DFT results

Task: estimate the LDA result for orthorhombic PtSi(100) (No. 62) (slab thickness = 11.2 Å).
Answer: work function Φ 5.20 eV
As measured, PtSi (Pnma) has a work function of 4.97 eV.

Q: What does EAM (force field) give for L11 CuNi(11-20) (No. 166) (slab thickness = 6.2 Å)?
A: The surface energy is 2.79 J m⁻².

Task: estimate the LDA result for NiCoFe2 (No. 123) (remark: doubtful: the cell is unstable against strain in DFT).
Answer: C11 231.9 GPa, C12 276.8 GPa, C13 214.0 GPa, C33 267.9 GPa and C44 130.5 GPa

Q: What does PBE give for GeC(11-20) (No. 166) (slab thickness = 4.9 Å)?
A: The average nearest-neighbor distance is 1.709 Å, the z_max − z_min of the slab's atomic positions is 3.675 Å and the minimum interatomic distance is 1.331 Å.

Task: estimate the PBEsol result for a neutral Co interstitial (Co_i) in CoHfSi (No. 44) (-0.75% biaxial epitaxial strain on (110) (ordered-phase indexing), 24-atom simulation cell).
Answer: net spin magnetisation per cell 0.006 μB and maximum local spin moment 0.001 μB

Task: estimate the PBE result for hexagonal InN(11-20) (slab thickness = 9.0 Å).
Answer: conduction band minimum below the vacuum level 4.96 eV
Experiment gives InN (P63mc) an electron affinity of 5.8 eV.

Task: estimate the r2SCAN result for Pt2Si3(0001) (No. 194) (slab thickness = 18.1 Å).
Answer: surface energy 1.28 J m⁻²

Q: What does rSCAN give for SiO2 (No. 1)?
A: The calculated largest spacing between adjacent energy levels near the Fermi level is 6.430 eV and the calculated energy of the lowest unoccupied state relative to the highest occupied state is 6.430 eV.
In the lab, SiO2 (P3221) shows an optical gap of 8.5 eV (the onset of absorption, not the exciton's peak, at 80 K, by optical absorption, on a single crystal).

Task: estimate the MACE-MPA-0 (machine-learned potential) result for ordered PtGe0.5Si0.5(110) (No. 99) (slab thickness = 4.9 Å).
Answer: surface energy 0.61 J m⁻²

Q: What does r2SCAN give for GaPt(001) (No. 198) (slab thickness = 5.0 Å) (remark: doubtful: it includes the strain energy of another functional's geometry)?
A: The surface energy is 1.12 J m⁻².

Q: What does PBE give for a sheet of ReSTe (P63mc) (1 layer)?
A: The N(E) within ~0.2 eV of E_F is 0.784 states/eV per atom.

Q: What does r2SCAN give for GaAl5As6 (C2/m)?
A: The calculated electronic band gap is 0.00 eV.

Task: estimate the LDA result for ordered Ga0.5Al0.5As(11-20) (No. 156) (slab thickness = 12.0 Å).
Answer: calculated minimum direct band gap 1.344 eV

Q: What does PBE give for C substituting for P in In2PSb (R3m) (14.3% C)?
A: The N(E) within ~0.4 eV of E_F is 0.140 states/eV per atom.

Q: What does optB88-vdW give for collapsed tetragonal Fe2CaAs2(100) (slab thickness = 5.9 Å) (remark: doubtful: it includes the strain energy of another functional's geometry)?
A: The surface energy is 1.66 J m⁻².

Q: What does LDA give for a neutral Cl vacancy (1-fold site) in HfCl4 (P-1) (30-atom cell)?
A: The net spin magnetisation per cell is 1 μB and the maximum local spin moment is 0.394 μB.

Q: What does PBEsol give for FeRbS2(001) (No. 15) (slab thickness = 7.2 Å)?
A: The magnetic moment per atom is 0.58 Bohr magnetons per atom.

Q: What does PBEsol give for the (11-20) surface of SrAlGeH (P3m1) (4.2 Å film)?
A: The z_max − z_min of the slab's atomic positions is 4.538 Å and the minimum interatomic distance is 1.684 Å.

Q: What does r2SCAN give for Zr replacing Hf (Zr_Hf) in ordered Hf0.2Ti0.8N (No. 166) (sublattice concentration 1/4)?
A: The ΔE_sub is 0.03 eV.

Task: estimate the PBE+D3(BJ) result for a free-standing 2D crystal of WTaTe4 (No. 8) (2-layer).
Answer: average nearest-neighbor distance 2.731 Å, distance between the outermost atomic planes 10.56 Å and average layer spacing d_avg 6.733 Å

Q: What does r2SCAN give for ordered Ga0.5Al0.5P0.5As0.5(11-20) (No. 156) (slab thickness = 5.9 Å)?
A: The valence band maximum below the vacuum level is 5.74 eV.

Task: estimate the LDA result for Hg substituting for Ga (site 1 of 2) in In2GaN3 (P3m1) (1 in 6) (remark: doubtful: the moment doesn't fit the electron count, so bands are partly filled on this k-mesh).
Answer: net spin magnetisation per cell 0.648 μB and maximum local spin moment 0.091 μB

Task: estimate the rev-vdW-DF2 result for Nb3GaAl2N8 (No. 6) (remark: doubtful).
Answer: hole effective mass (harmonic mean over directions) 1.672 m_e

Q: What does HSEsol give for a sheet of CrBr3?
A: The maximum local spin moment is 3.031 μB.